DFT results

Q: What does r2SCAN+rVV10 give for HgCdAsBr (Pmma, No. 51)?
A: The average volume per atom is 30.4 Å^3/atom.

Q: What does r²SCAN give for molybdenum iron boride (Mo2FeB2) (P4/mbm, No. 127)?
A: The average volume per atom is 10.5 Å^3/atom.
When it is measured, the volume is 10.60 Å³/atom (diffraction).